{"formula": "AgMg2InS4", "sg": "Pmn21", "xc": "DFT-HSE06", "maximum phonon frequency ω_max at Γ (HSE06, no NAC) [cm⁻¹]": 359, "band strength A of the most intense infrared absorption with the HSE06 hybrid functional [km/mol per formula unit]": 509, "ΣI_IR/V (all modes, HSE06) [km/mol per Å³]": 13.56, "fraction of the total IR intensity in the strongest line (HSE06) [%]": 20, "strongest IR-active phonon frequency from the HSE06 hybrid functional [cm⁻¹]": 331}
{"formula": "cotunnite-type CaH2", "sg": "Pnma", "xc": "DFT-HSE06", "maximum phonon frequency ω_max at Γ (HSE06, no NAC) [cm⁻¹]": 1159, "HSE06-calculated scattering efficiency S of the strongest Raman band above 50 cm⁻¹ [10⁻⁹ per cm and steradian]": 130.9, "total Raman dS/dΩ (HSE06, non-LO modes with ω > 50 cm⁻¹) [10⁻⁹ per cm and steradian]": 244.0, "fraction of the total integrated Raman intensity in the strongest peak (HSE06) [%]": 54, "position of the strongest Raman peak (HSE06) [cm⁻¹]": 769}
{"formula": "GeV2O7", "sg": "Pa-3", "xc": "DFT-HSE06", "maximum phonon frequency ω_max at Γ (HSE06, no NAC) [cm⁻¹]": 1103, "band strength A of the most intense infrared absorption with the HSE06 hybrid functional [km/mol per formula unit]": 7166, "ΣI_IR/V (all modes, HSE06) [km/mol per Å³]": 98.27, "fraction of the total IR intensity in the strongest line (HSE06) [%]": 50, "strongest IR-active phonon frequency from the HSE06 hybrid functional [cm⁻¹]": 907}
{"formula": "CaNdCoO4", "sg": "I4mm", "xc": "DFT-HSE06", "maximum phonon frequency ω_max at Γ (HSE06, no NAC) [cm⁻¹]": 661, "band strength A of the most intense infrared absorption with the HSE06 hybrid functional [km/mol per formula unit]": 1900, "ΣI_IR/V (all modes, HSE06) [km/mol per Å³]": 76.04, "fraction of the total IR intensity in the strongest line (HSE06) [%]": 31, "strongest IR-active phonon frequency from the HSE06 hybrid functional [cm⁻¹]": 661}
{"formula": "Ga2AlN3", "sg": "Cmc2_1", "xc": "DFT-HSE06", "maximum phonon frequency ω_max at Γ (HSE06, no NAC) [cm⁻¹]": 724, "band strength A of the most intense infrared absorption with the HSE06 hybrid functional [km/mol per formula unit]": 1656, "ΣI_IR/V (all modes, HSE06) [km/mol per Å³]": 86.53, "fraction of the total IR intensity in the strongest line (HSE06) [%]": 29}
{"formula": "BaAu2SiSe4", "sg": "I222", "xc": "DFT-HSE06", "maximum phonon frequency ω_max at Γ (HSE06, no NAC) [cm⁻¹]": 421, "absolute Raman efficiency of the dominant line in the 150 to 450 cm⁻¹ window at the HSE06 level [10⁻⁹ per cm and steradian]": 1433.5, "HSE06 Raman efficiency summed over all non-longitudinal modes between 150 and 450 cm⁻¹ [10⁻⁹ per cm and steradian]": 2576.6, "HSE06 peak area of the strongest Raman mode in the 150–450 cm⁻¹ region, normalized to the area of the entire spectrum [%]": 41, "position of the strongest Raman peak between 150 and 450 cm⁻¹ (HSE06) [cm⁻¹]": 193}
{"formula": "rock-salt SrTe", "xc": "DFT-HSE06", "maximum phonon frequency ω_max at Γ (HSE06, no NAC) [cm⁻¹]": 115, "band strength A of the most intense infrared absorption with the HSE06 hybrid functional [km/mol per formula unit]": 315, "ΣI_IR/V (all modes, HSE06) [km/mol per Å³]": 4.19, "fraction of the total IR intensity in the strongest line (HSE06) [%]": 100, "strongest IR-active phonon frequency from the HSE06 hybrid functional [cm⁻¹]": 115}
{"formula": "BaCu2O4", "sg": "Cmmm", "xc": "DFT-HSE06", "maximum phonon frequency ω_max at Γ (HSE06, no NAC) [cm⁻¹]": 706, "band strength A of the most intense infrared absorption with the HSE06 hybrid functional [km/mol per formula unit]": 2428, "ΣI_IR/V (all modes, HSE06) [km/mol per Å³]": 30.89, "fraction of the total IR intensity in the strongest line (HSE06) [%]": 71, "strongest IR-active phonon frequency from the HSE06 hybrid functional [cm⁻¹]": 632}
{"formula": "CdGa4As4S", "sg": "R3m", "xc": "DFT-HSE06", "maximum phonon frequency ω_max at Γ (HSE06, no NAC) [cm⁻¹]": 354, "band strength A of the most intense infrared absorption with the HSE06 hybrid functional [km/mol per formula unit]": 917, "ΣI_IR/V (all modes, HSE06) [km/mol per Å³]": 10.52, "fraction of the total IR intensity in the strongest line (HSE06) [%]": 37, "strongest IR-active phonon frequency from the HSE06 hybrid functional [cm⁻¹]": 268}
{"formula": "Ba4GaTaO8", "sg": "Cmmm", "xc": "DFT-HSE06", "maximum phonon frequency ω_max at Γ (HSE06, no NAC) [cm⁻¹]": 776, "band strength A of the most intense infrared absorption with the HSE06 hybrid functional [km/mol per formula unit]": 2872, "ΣI_IR/V (all modes, HSE06) [km/mol per Å³]": 58.27, "fraction of the total IR intensity in the strongest line (HSE06) [%]": 23, "strongest IR-active phonon frequency from the HSE06 hybrid functional [cm⁻¹]": 364}
{"formula": "BaAg2O2", "sg": "I4_1/amd", "xc": "DFT-HSE06", "maximum phonon frequency ω_max at Γ (HSE06, no NAC) [cm⁻¹]": 517}
{"formula": "Ni2SiO4", "sg": "Fd-3m", "lab value": "highest zone-centre phonon = 849 cm⁻¹ (spinel, Raman)", "xc": "DFT-HSE06", "maximum phonon frequency ω_max at Γ (HSE06, no NAC) [cm⁻¹]": 845, "band strength A of the most intense infrared absorption with the HSE06 hybrid functional [km/mol per formula unit]": 3152, "ΣI_IR/V (all modes, HSE06) [km/mol per Å³]": 75.70, "fraction of the total IR intensity in the strongest line (HSE06) [%]": 64, "strongest IR-active phonon frequency from the HSE06 hybrid functional [cm⁻¹]": 806}
{"formula": "tolovkite (IrSbS)", "xc": "DFT-HSE06", "maximum phonon frequency ω_max at Γ (HSE06, no NAC) [cm⁻¹]": 373, "absolute Raman efficiency of the dominant line in the 150 to 450 cm⁻¹ window at the HSE06 level [10⁻⁹ per cm and steradian]": 1053.1, "HSE06 Raman efficiency summed over all non-longitudinal modes between 150 and 450 cm⁻¹ [10⁻⁹ per cm and steradian]": 3964.9, "HSE06 peak area of the strongest Raman mode in the 150–450 cm⁻¹ region, normalized to the area of the entire spectrum [%]": 18}
{"formula": "Mn3Ga2O8", "sg": "C2/m", "xc": "DFT-HSE06", "maximum phonon frequency ω_max at Γ (HSE06, no NAC) [cm⁻¹]": 782, "band strength A of the most intense infrared absorption with the HSE06 hybrid functional [km/mol per formula unit]": 2595, "ΣI_IR/V (all modes, HSE06) [km/mol per Å³]": 75.32, "fraction of the total IR intensity in the strongest line (HSE06) [%]": 24, "strongest IR-active phonon frequency from the HSE06 hybrid functional [cm⁻¹]": 510}
{"formula": "GaVO4", "sg": "Cmcm", "xc": "DFT-HSE06", "maximum phonon frequency ω_max at Γ (HSE06, no NAC) [cm⁻¹]": 1000, "band strength A of the most intense infrared absorption with the HSE06 hybrid functional [km/mol per formula unit]": 1527, "ΣI_IR/V (all modes, HSE06) [km/mol per Å³]": 79.63, "fraction of the total IR intensity in the strongest line (HSE06) [%]": 28, "strongest IR-active phonon frequency from the HSE06 hybrid functional [cm⁻¹]": 663}
{"formula": "CuAu-ordered GaAlAs2", "sg": "P-4m2", "xc": "DFT-HSE06", "maximum phonon frequency ω_max at Γ (HSE06, no NAC) [cm⁻¹]": 377, "band strength A of the most intense infrared absorption with the HSE06 hybrid functional [km/mol per formula unit]": 496, "ΣI_IR/V (all modes, HSE06) [km/mol per Å³]": 11.50, "fraction of the total IR intensity in the strongest line (HSE06) [%]": 47, "strongest IR-active phonon frequency from the HSE06 hybrid functional [cm⁻¹]": 357}